| formula | space group | system | functional | remark | result | experiment |
|---|---|---|---|---|---|---|
| tetragonal Ca4SbPO | I4mm, tetragonal | - | HSE | - | calculated band gap 1.84 eV | - |
| orthorhombic NiSc4C2O | Pmma, orthorhombic | non-spin-polarized | r²SCAN | - | crystallographic density D_x 4.23 g/cc; atomisation energy per atom 6.11 eV atom⁻¹; density of states at the Fermi energy 0.224 per eV per atom | - |
| rhombohedral HgRbCl3 | R-3c, rhombohedral | - | r²SCAN | - | cell volume per atom 37.9 Å3/atom | - |
| tetragonal NpLuN2 | P4/nmm, tetragonal | - | r²SCAN | - | formation energy -1.79 eV atom⁻¹ | - |
| tetragonal Pb5CuCa2Li | P4/mmm, tetragonal | - | GGA-PBE | - | crystallographic density D_x 7.59 g/cc; energy above the lowest-energy combination of other phases 155 meV atom⁻¹; atomisation energy per atom 2.80 eV atom⁻¹; density of states at the Fermi energy 0.48 per eV per atom | - |
| NaScO2 | P63/mmc | - | r²SCAN | - | magnetization M 0.00 μB per atom | - |
| hexagonal Mo3VH4 | P63/mmc, hexagonal | - | r²SCAN | - | maximum local magnetic moment 0.70 μB; magnetisation μ_0M 0.00 T; absolute spin polarisation at the Fermi level 0.0 %; energy of the lowest non-ferromagnetic order relative to the ferromagnetic state -2 meV per magnetic atom | - |
| tetragonal AgBr2 | I-4, tetragonal | - | r2SCAN+rVV10 | - | cell volume per atom 30.0 Å3/atom | - |
| elpasolite BiNaCs2F6 | - | - | r2SCAN+rVV10 | - | crystallographic density D_x 5.43 g/cc; energy above the lowest-energy combination of other phases -19 meV atom⁻¹; atomisation energy per atom 3.97 eV atom⁻¹ | - |
| tetragonal V2ThMnO8 | I-4m2, tetragonal | - | r2SCAN+U | - | crystallographic density D_x 5.26 g/cc; energy above the lowest-energy combination of other phases 1 meV atom⁻¹ | - |
| tetragonal MnNiTl2Cl6 | P4/mbm, tetragonal | - | r2SCAN+U | - | formation energy -1.27 eV atom⁻¹ | - |
| Gd2GaGe2 | P4/mbm | - | r²SCAN | - | magnetization M 0.00 μB per atom | - |
| triclinic SrBaB2O5 | P-1, triclinic | - | HSE | - | calculated direct gap E_g^dir 5.93 eV | - |
| hexagonal MgGd6Sb2 | P-62m, hexagonal | - | GGA-PBE | - | formation energy -0.55 eV atom⁻¹ | - |
| orthorhombic Cu5YO8Cl | Immm, orthorhombic | double counting: fixed, kelvin: 600 | PBEsol+DMFT at 600 K with a fixed double counting | - | percentage of magnetic-ion-derived states at the poorer edge of the DMFT gap E_g, reported as 0 if E_g is zero or set by a wide band 0.0 % | - |
| Fe2Ge | Cmcm | - | r²SCAN | the magnetic order is undecided | maximum local magnetic moment 2.78 μB; magnetisation μ_0M 0.00 T; absolute spin polarisation at the Fermi level 0.0 %; energy of the lowest non-ferromagnetic order relative to the ferromagnetic state -1 meV per magnetic atom | - |
| Cs4Cu3F8 | I4/mmm | - | GGA-PBE | - | magnetization M 0.00 μB per atom | - |
| monoclinic TiFe3Ba4O12 | Cm, monoclinic | - | r2SCANh | - | formation energy -2.50 eV atom⁻¹ | - |
| cubic Mn7O8 | Fm-3m, cubic | - | r²SCAN | - | crystallographic density D_x 5.11 g/cc; energy above the lowest-energy combination of other phases 62 meV atom⁻¹; atomisation energy per atom 4.95 eV atom⁻¹ | - |
| monoclinic As4S4 | C2/c, monoclinic | - | r2SCAN+D4 | - | formation energy -0.16 eV atom⁻¹ | formation enthalpy -31 kJ/mol for AsS (β, 298.15 K) |
| tetragonal PdLa2Se4 | I-42d, tetragonal | - | r2SCAN+rVV10 | - | crystallographic density D_x 6.48 g/cc; energy above the lowest-energy combination of other phases 247 meV atom⁻¹; atomisation energy per atom 4.93 eV atom⁻¹; density of states at the Fermi energy 0.24 per eV per atom | - |
| monoclinic TlBO2 | P21, monoclinic | - | a Pourbaix diagram (r2SCAN, with tabulated energies of ions and oxides) | - | highest atomic fraction in aqueous or gaseous species (excluding O and H atoms) at pH 1 over the potential range −0.7 to 0.7 V 100 %; volume of oxygen-bearing solid products relative to the original volume at the maximum Pourbaix decomposition energy (pH 1, −0.7 to 0.7 V) 0.0; maximum Pourbaix decomposition energy at pH 1 from −0.7 to 0.7 V 0.79 eV atom⁻¹ | - |
| rhombohedral Al2MgSe4 | R-3m, rhombohedral | - | DD-r2SCANH with spin-orbit coupling | - | offset of the lowest direct gap above the band gap computed with DD-r²SCANH 0.00 eV | - |
| orthorhombic InFeMgS4 | Imma, orthorhombic | transition: Néel | r2SCAN fit to orders | - | Weiss temperature θ from a fit to spin-configuration energies -559 K | - |